DFT results

PBE+U gives NiScSr2O5 (space group Ima2, No. 46) a largest atomic spin magnetic moment of 2.020 μB.
r2SCAN meta-GGA predicts that YSb (space group P63/mmc) has a DOS within ~0.2 eV of EF of 0.137 states/eV per atom, a Hill shear modulus of 39.76 GPa, a VRH-averaged elastic modulus E of 98.48 GPa, an energy difference ΔE vs. the rock salt (B1) structure of 75.52 meV/atom, a Poisson's ratio from the Hill-averaged bulk and shear moduli of 0.238 and a longitudinal acoustic velocity (polycrystalline average) of 4.516 km s⁻¹.
LAK predicts that cubic LaFeO3 (space group Pm-3m) (at 4 GPa) (remark: doubtful) has a volume per atom of 12.1 Å³/atom. As measured, LaFeO3 (Pnma) at ambient pressure has a volume of 12.14 Å³/atom (275 K, diffraction).
DFT (PBE) gives Pt2Co3Si10 (space group C2/m, No. 12) (remark: doubtful: it includes the strain energy of another functional's geometry) an E_form of -0.46 eV atom⁻¹.
r2SCAN meta-GGA predicts that Al3As2Sb (space group P3m1) (+1% biaxial strain in the (10-10) plane) has a theoretical min. direct gap of 1.054 eV.
DFT (PBEsol) predicts that Co9NbTa2 (space group P-3m1, No. 164) (at 10 GPa) has a DOS within ~0.4 eV of EF of 1.022 states/eV per atom.
PBE+D3(BJ) predicts that cinnabar-type HgSe (space group P3221, No. 154) (on the lattice of HgS) has a nearest-neighbor distance averaged over all atoms of 2.556 Å and a mean distance d_avg of the 2 nearest atoms from the Se site of 2.556 Å.
SevenNet-0+D3(BJ) (machine-learned potential) gives ordered Sr0.5Ba0.5HfO3 (space group P4/mmm, No. 123) (remark: without LO-TO splitting) a highest Γ-point phonon frequency of 767 cm⁻¹.
PET-OMat-S+D3(BJ) (machine-learned potential) predicts that HfSiC2 (space group P63mc, No. 186) (remark: without LO-TO splitting) has a highest Γ-point phonon frequency of 812 cm⁻¹.
revPBE+D3 predicts that GaHgTe2 (space group R-3m, No. 166) has an average Fermi velocity of 10.88 10⁵ m/s.
DFT (PBEsol) gives Pb3STe2 (space group I4/mmm) (+2.4% uniaxial strain along [001], other dimensions held) a nearest-neighbor distance averaged over all atoms of 3.062 Å, a shortest Te–neighbor distance in the first coordination shell of 3.160 Å and a maximum distance from Te to its first-shell neighbors of 3.389 Å.
SevenNet-l3i5 (machine-learned potential) predicts that GeSi4C5 (space group I-4) has an elastic constant C44 of 178.5 GPa, a Poisson's ratio from the Hill-averaged bulk and shear moduli of 0.235, a hardness (Vickers, empirical estimate) of 19.04 GPa, a longitudinal acoustic velocity (polycrystalline average) of 9.857 km s⁻¹, a polycrystalline transverse sound velocity of 5.801 km s⁻¹ and a Debye temperature from elastic wave velocities of 864.3 K.